Crystal & Symmetry & lab value & Method & V$_{0}$ (AFQMC) [Å3/atom] & B$_{0}$ (AFQMC) [GPa] \\
\hline
wurtzite-derived magnesium germanium nitride & - & - & AFQMC on the volume (with the RPA's size correction and r²SCAN's curve) & 11.82 & 153 \\
double perovskite LiBa$_{2}$IO$_{6}$ & - & - & AFQMC on the volume (with the RPA's size correction and r²SCAN's curve) & 13.54 & 94 \\
barium strontium tin oxide BaSrSnO$_{4}$ & I4mm & - & AFQMC on the volume (with the RPA's size correction and r²SCAN's curve) & 15.52 & 119 \\
CaZrN2 & R-3m & - & AFQMC on the volume (with the RPA's size correction and r²SCAN's curve) & 13.25 & 169 \\
barium strontium zirconium oxide BaSrZr$_{2}$O$_{6}$ & I$\bar{4}$2m & - & AFQMC on the volume (with the RPA's size correction and r²SCAN's curve) & 14.28 & 160 \\
LiScGe$_{2}$O$_{6}$ & R3 & LiScGe2O6 (P21/c): bulk modulus 85.6 GPa (single crystal, single-crystal X-ray diffraction in a diamond-anvil cell) & AFQMC on the volume (with the RPA's size correction and r²SCAN's curve) & 10.00 & 154 \\